Calculated properties

| Crystal | Space group | Case | Method | Remark | Result | observed |
|---|---|---|---|---|---|---|
| rhombohedral Zn5Ge | R32, No. 155 | under biaxial strain of +0.75% in the (0001) plane | DFT-PBE | - | lattice constant a 4.526 Å; lattice constant c 17.28 Å; density 6.493 g/cm³; mean distance to the nearest neighbour 2.636 Å; shortest distance from Ge to its first shell of neighbours 2.680 Å; longest distance from Ge to its first shell of neighbours 2.680 Å | - |
| monoclinic Zn3MgS4 | Pm, No. 6 | - | HSE06@PBE | - | calculated band gap 3.6 eV | Zn0.75Mg0.25S (alloy, P63mc): band gap 3.95 eV (film, 300 K, optical transmission) |
| monoclinic Ge2Sb2STe4 | Cm, No. 8 | - | DFT-r2SCAN | doubtful: the gap is so narrow that the bands may be inverted | hole mass (harmonic mean over directions) 0.111 m_e | - |
| orthorhombic W2NbSi6 | C222, No. 21 | +1% uniaxial deformation along [100] | DFT-r2SCAN | - | volume 14 Å³ per atom | - |
| rhombohedral Cs2ClI | R-3m, No. 166 | - | DFT-r2SCAN | - | electron effective mass 0.39 electron masses | - |
| NaAuH2O2 | Pm | - | DFT-PBEsol | - | formation energy -0.7 eV per atom | - |
| monoclinic CrTi2ZrC4 | C2/m, No. 12 | +1% biaxial strain in (001), no Poisson relaxation | DFT-PBEsol | - | density of states within about 0.2 eV of the Fermi level 0.431 states/eV per atom; spin polarisation near the Fermi level 43.70 %; largest spin moment on one atom 1.380 μB; energy relative to the unstrained cell 3.599 meV/atom; mean in-plane stress, positive in tension 5.802 GPa | - |
| monoclinic SnSiS2Se2 | C2, No. 5 | under biaxial strain of +3% in the (001) plane | DFT-PBEsol | - | longest distance from Sn to its first shell of neighbours 2.553 Å; strain normal to the (001) plane -2.387 % | - |
| orthorhombic WTiSi4 | F222, No. 22 | - | DFT-PBEsol | - | formation energy -0.5 eV per atom | - |
| orthorhombic Ni3PtFe2Mn2 | Amm2, No. 38 | - | DFT-PBEsol | - | magnetic moment 1.7 μB per atom | - |
| TiVO4 | Pnc2 | -3% uniaxial strain along [001], other dimensions held | DFT-r2SCAN | - | mean distance to the nearest neighbour 1.859 Å; shortest distance from V to its first shell of neighbours 1.861 Å; longest distance from V to its first shell of neighbours 1.975 Å | - |
| monoclinic SnSi3O8 | P2/m, No. 10 | atomic ordering with P2/m symmetry | rigid-ion Morse (force field) | - | volume 9 Å³ per atom | - |